{"compound": "Mg2Al2Se5", "space_group": "P-3m1", "system": "under +4.5% shear between [1-100] and [0001]", "method": "r²SCAN", "calculated band gap [eV]": 1.89}
{"compound": "Ag2HgGeSe2Te2", "space_group": "P1", "method": "LDA", "remark": "doubtful: the gap is so narrow that the bands may be crossed or inverted", "calculated band gap [eV]": 0.02}
{"compound": "In2Ga4TeS3Se2", "space_group": "Cm", "method": "PBEsol+D3(BJ)", "calculated band gap [eV]": 1.19}
{"compound": "Pb4Cd2O4BrCl3", "space_group": "P1", "system": "(010) plane strained biaxially by +1.5%", "method": "r²SCAN+rVV10", "calculated band gap [eV]": 2.63}
{"compound": "Sr2Ni6Sn", "space_group": "C2/m", "system": "+1% axial strain along [100] at fixed cross-section", "method": "r²SCAN+SOC", "calculated band gap [eV]": 0.00}
{"compound": "TaNb3As2P2", "space_group": "Cm", "system": "(001) plane strained biaxially by +2.25%", "method": "HSEsol", "calculated band gap [eV]": 0.00}
{"compound": "C3H3BrN2O3", "space_group": "P21/m", "system": "(100) plane strained biaxially by +1%", "method": "HSE06+D3", "calculated band gap [eV]": 4.33}
{"compound": "PbSnS2", "space_group": "Amm2", "system": "under biaxial strain of +2% in the (001) plane, other dimensions fixed", "method": "HISS", "remark": "doubtful: the k-points may have missed a band edge, or a crossing of bands", "calculated band gap [eV]": 1.59, "experimental value": "unstrained PbSnS2 (Pnma): optical gap = 1.05 eV"}
{"compound": "RuN3O3I", "space_group": "P63mc", "system": "at the lattice parameters of RuN3O3Br", "method": "DD-RSH-CAM+SOC", "calculated band gap [eV]": 2.90}
{"compound": "ZrCuSiP", "space_group": "P4/nmm", "method": "GGA-PBEsol", "calculated band gap [eV]": 0.00}
{"compound": "UIr2Ge2", "space_group": "I4/mmm", "method": "HSE", "remark": "not the ground state", "calculated band gap [eV]": 0.00}
{"compound": "AsSBr", "space_group": "P-1", "method": "HSE06+D3(BJ)", "remark": "doubtful: the cells may differ in a second way, such as a distortion that only some of them made, so their differences needn't come from the stated change", "calculated band gap [eV]": 1.83, "experimental value": "AsSBr (phase not stated): optical gap = 2.67 eV (absorption edge)"}
{"compound": "Co2PdFe9", "space_group": "P4/mmm", "method": "r²SCAN", "calculated band gap [eV]": 0.00}
{"compound": "VMnAl2", "space_group": "P4/mmm", "system": "(001) plane strained biaxially by +1.5%", "method": "HISS", "calculated band gap [eV]": 0.00}
{"compound": "wolframite InTaO4", "space_group": "P2/c", "method": "CAM-B3LYP", "calculated band gap [eV]": 8.50}
{"compound": "BiVCl6", "space_group": "R-3", "system": "uniaxially strained by -1% along [0001]", "method": "HSEsol", "calculated band gap [eV]": 2.42}
{"compound": "C15 NbCo2", "space_group": "Fd-3m", "system": "+1.5% uniaxial strain along [001]", "method": "r²SCAN", "calculated band gap [eV]": 0.00, "experimental value": "unstrained NbCo2 (MgCu2 type, Fd-3m): band gap = 0 eV (a metal, no gap)"}
{"compound": "InSiTe3", "space_group": "P-31m", "system": "under +1.5% shear between [11-20] and [1-100]", "method": "HSE06+D3(BJ)", "calculated band gap [eV]": 0.94}
{"compound": "MgHgZn2Se2S2", "space_group": "Cm", "method": "HISS+SOC", "calculated band gap [eV]": 2.32}
{"compound": "FeSbSe", "space_group": "P21/c", "system": "(001) plane strained biaxially by -1.2%", "method": "HSE", "remark": "doubtful: the step to a band edge, which was taken from another method's bands, may not hold here", "calculated band gap [eV]": 1.20}
{"compound": "TiRh6Ga", "space_group": "P4/mmm", "method": "r²SCAN-L", "calculated band gap [eV]": 0.00}
{"compound": "ScInN2", "space_group": "P3m1", "method": "r²SCAN", "calculated band gap [eV]": 1.17}
{"compound": "Ba2CdTe3", "space_group": "Pnma", "method": "r²SCAN", "calculated band gap [eV]": 1.86}
{"compound": "SrPb2Te3", "space_group": "P-3m1", "method": "GGA-PBEsol", "calculated band gap [eV]": 1.12}
{"compound": "PbSrSn2O6", "space_group": "P4/mmm", "system": "at p = 6 GPa", "method": "PBEsol0", "calculated band gap [eV]": 4.20}
{"compound": "CdZn3GeO6", "space_group": "R3m", "method": "evGW0@r²SCAN", "calculated band gap [eV]": 1.30}
{"compound": "Li3VO4", "space_group": "P2/c", "method": "HSE", "calculated band gap [eV]": 3.75, "experimental value": "Li3VO4 (Pmn21): optical gap = 3.87 eV (single crystal, UV-visible transmission edge)"}
{"compound": "C10H10Cl2HgN6O2", "space_group": "P-1", "method": "HSE06+D3(BJ)", "calculated band gap [eV]": 3.86}
{"compound": "Ir3Pt2Ni", "space_group": "C2/m", "method": "HSE", "calculated band gap [eV]": 0.00}
{"compound": "MnSnSe4", "space_group": "P2/m", "system": "uudd state", "method": "HSE", "calculated band gap [eV]": 0.00}
{"compound": "C4H6O2", "space_group": "P21/c", "system": "at p = 6 GPa", "method": "GW (G0W0@PBE)", "calculated band gap [eV]": 7.91}
{"compound": "Cu3TaS3Te", "space_group": "R3m", "method": "r²SCAN", "calculated band gap [eV]": 1.77}